First-principles data

According to r2SCAN, the (013) face of GaV5C2 in Immm has a work function Φ of 3.87 eV.

At the r2SCAN level, the (010) face of MoHgO4 in C2/c shows an E_surf of 0.36 J m-2.

At the r2SCAN level, BaPtP in P213 shows an enthalpy of formation of -1.26 eV atom⁻¹.

According to r2SCAN, Al3MgSr2 in Cm has a mean atomic volume of 26.9 Å3/atom. Measurements on Al3MgSr2 (P63/mmc) find a volume of 29.69 Å³/atom (293 K, diffraction).

According to r2SCAN, NbZr2Ge2 in P4/mbm has a compression modulus of 150 GPa.

At the PBEsol level, Cu10BaP4 in C2/m shows a mean atomic volume of 13.8 Å3/atom.

According to r2SCAN, Zr3YN4 in R-3m has an enthalpy of formation of -1.95 eV atom⁻¹.

According to r2SCAN, the (11-20) face of wurtzite InN in P63mc has an E_surf of 1.53 J m-2.

At the r2SCAN+rVV10 level, MoSr3O6 in R-3 shows a mean atomic volume of 15.8 Å3/atom.

At the r2SCAN level, the (100) face of PbBe2Zr2 in P4/mbm shows a work function Φ of 3.42 eV.

At the r2SCAN+rVV10 level, Bi16Ge16TcTe47 in P1 shows a compression modulus of 23 GPa.

At the r2SCAN level, the (201) face of B20 NiSi (ISPIN = 1) shows an E_surf of 0.94 J m-2.

At the HSE06 level, HfCa6S8 in Fm-3m shows a calculated band-gap energy of 3.28 eV.

According to PBEsol, BiInO2 in P63/mmc has an enthalpy of formation of -1.26 eV atom⁻¹.

According to r2SCAN, Fe6U3Ge2 in Im-3m has a largest site-resolved magnetic moment of 2.42 Bohr magnetons, a Js of 0.31 T and an absolute spin polarisation at the Fermi level of 54 %.

At the the study of a defect (r2SCAN+rVV10, against HSE06's band edges) level, the Zn_{i} defect in AlCd2AgTe4 in I-42m shows a formation energy of the defect with the Fermi level at mid-gap, under growth conditions that favour it of 2.29 eV and an interstitial formation energy at mid-gap (elemental reference) of 1.56 eV.